Computed values

* Al2La2I [P63/mmc, #194], (11-20) slab, slab thickness = 8.7 Å: PBEsol surface formation energy 0.98 J m-2
* Pt3Al [I4/mcm]: PBEsol formation enthalpy -0.72 eV atom⁻¹; vs experiment: Pt3Al (P4/mbm): formation enthalpy = -280 kJ/mol (quoted from the de Boer 1988 and Pretorius 1991 compilations)
* ReTe2 [Pa-3, #205], (001) slab, slab thickness = 6.5 Å: optB88-vdW electronic density of states near the Fermi level (within about 0.2 eV) 0.596 states/eV per atom
* Sb4S3Te3 [Cm, #8]: MACE-MPA-0+D3(BJ) (machine-learned potential) incompressibility 34 GPa
* CoFe [Imma], (001) surface, 15.9 Å film: LDA electronic density of states near the Fermi level (within about 0.2 eV) 0.835 states/eV per atom, spin polarization near the Fermi level -58.90 %, largest local magnetic moment (spin contribution) 2.846 μ_B
* Na2Mn2AsSb [P4mm], Sn substituting for Sb, 1 in 4: LDA (remark: not the ground state) electronic density of states near the Fermi level (within about 0.4 eV) 0.685 states/eV per atom, spin polarization near the Fermi level -8.60 %, net magnetic moment of the simulation cell (spin only) 18.68 μ_B, largest local magnetic moment (spin contribution) 2.628 μ_B
* CaLaCu4Ge4 [C2/m], neutral La interstitial, 30-atom cell, from the pure elements: PBE+D3(BJ) (remark: doubtful: it includes the strain energy of another functional's geometry) defect formation energy 1.20 eV
* AgThPO, slab cut parallel to the (100) plane, thickness ≈ 8 Å, indices referred to the ordered cell, Zr substituted for the outermost Th: PBEsol ionisation energy 3.92 eV
* PbSn3Se4 [Pm-3m, #221]: PET-OMat-S (machine-learned potential) formation enthalpy -0.47 eV atom⁻¹
* Pb3SSeTe [P3m1, #156], (11-20) slab, slab thickness = 8.9 Å: PBE surface formation energy 0.23 J m-2
* NbTa2PC2 [Pm, #6]: LAK electronic density of states near the Fermi level (within about 0.4 eV) 0.488 states/eV per atom
* GaAl5As6 [C2/m], (100) surface, 6.7 Å film: SevenNet-0 (machine-learned potential) surface formation energy 0.31 J m-2
* Nb5TaN6 [P-6, #174]: SCAN (remark: doubtful) electronic density of states near the Fermi level (within about 0.4 eV) 0.131 states/eV per atom
* Sn2GeSi5 [P-42m, #111], neutral point defect Sn_Ge, 32-atom cell, chemical potentials of the pure elements: PBEsol defect formation energy 0.16 eV
* cubic GaSb, (110) slab, slab thickness = 17.6 Å: rev-vdW-DF2 conduction band minimum below the vacuum level 4.25 eV; vs experiment: electron affinity = 4.06 eV (single crystal, (110) face, photoelectric threshold minus gap)
* ZrSiN2F2 [Fdd2, #43], (010) slab, slab thickness = 7.4 Å: SevenNet-l3i5 (machine-learned potential) surface formation energy 0.91 J m-2
* ZrN [P63/mmc, #194], (10-10) slab, slab thickness = 5.5 Å: PBEsol mean nearest-neighbour distance 2.189 Å, film thickness measured between the outermost atomic centers 4.047 Å, minimum interatomic distance 2.169 Å
* CdZn3Te3Se [R3m, #160]: PET-OMAD-S (machine-learned potential) atomic volume 28.0 Å3/atom
* Al11GeH36 [C2/m, #12]: PBEsol (remark: doubtful) largest local magnetic moment (spin contribution) 0.082 μ_B
* Ti2HfSi3O12 [P1, #1]: MACE-MPA-0 (machine-learned potential) atomic volume 17.0 Å3/atom
* LaCeTe6 [Amm2, #38], nanosheet, 2-layer slab: r2SCAN total magnetic moment per atom 0.09 μB per atom
* Zr2S3Se [P3m1], As substituting for S (site 1 of 3), 8.33% As: LDA (remark: doubtful) net magnetic moment of the simulation cell (spin only) 0.147 μ_B, largest local magnetic moment (spin contribution) 0.042 μ_B
* Mg2GeSiN4 [Pc, #7]: optB88-vdW (remark: doubtful: it includes the strain energy of another functional's geometry) formation enthalpy -1.06 eV atom⁻¹
* Hf2SrBaO6 [P4/mmm, #123]: PW91 calculated E_gap 3.70 eV